YbAsO4 (I41/amd), -3% uniaxial strain along [001]; MACE-MPA-0 (machine-learned potential); volume per atom 14 Å^3/atom; vs experimental value: unstrained YbAsO4 (I41/amd): volume = 12.64 Å³/atom (293 K, diffraction)
V2Au3Zn (P4/mmm, No. 123); PET-OMat-S (machine-learned potential) (remark: not the ground state; without LO-TO splitting); highest-frequency Γ mode without LO–TO splitting 226 cm⁻¹
CoNi2Ga (P4/mmm), -3% biaxial strain in the (001) plane, other dimensions held; LDA (VWN); calculated E_gap 0.0 eV
Ni2CuIn (P4/mmm, No. 123); SCAN; near-Fermi-level density of states (DOS, window half-width ≈ 0.2 eV) 0.354 states/eV per atom
NbLi7 (Fm-3m); HSE06 hybrid DFT; volume per atom 19 Å^3/atom
LiAlSiGeO6 (P2), -0.5% biaxial strain in the (010) plane; LAK; volume per atom 14 Å^3/atom
ZnHF (Pmn2_1, No. 31); TASK; direction-averaged hole mass m_h (harmonic mean) 0.621 m₀; median of the optical transition energies 8.461 eV
Sb6MoO12 (R-3, No. 148); PET-OMAD-S (machine-learned potential); lowest ω_opt(Γ) (< 0 if imaginary) 51.01 cm⁻¹
ordered NaTaSe1.5S0.5 (P3m1, No. 156); DFT (PBEsol); volume per atom 19 Å^3/atom
ordered Ga1.5Al1.5P2N (P3m1, No. 156), (11-20) biaxial strain, ε_∥ = -3.6%, ε_⊥ = 0; HSE06 hybrid DFT; calculated smallest direct gap 0.691 eV; strain energy per atom 40.67 meV per atom; direction-averaged in-plane stress σ_ip (positive for tension) -11.52 GPa
ordered AlP0.5As0.5 (P1, No. 1); HSE06 hybrid DFT; volume per atom 22 Å^3/atom
Ni2Cu3Au3 (P2/m); DFT (PBEsol); volume per atom 13 Å^3/atom
LiZnAs (lithium zinc arsenide) (P6_3mc, No. 186); PET-OMat-S (machine-learned potential) (remark: without LO-TO splitting); highest-frequency Γ mode without LO–TO splitting 291 cm⁻¹
B3AlNAs3 (P3m1, No. 156); HSE06 hybrid DFT; near-Fermi-level density of states (DOS, window half-width ≈ 0.2 eV) 0.100 states/eV per atom
RhSnS (P2_1/c, No. 14); DFT (PBEsol); median of the optical transition energies 2.217 eV
RuNb3CrN5 (Imm2); DFT (PBEsol); volume per atom 10 Å^3/atom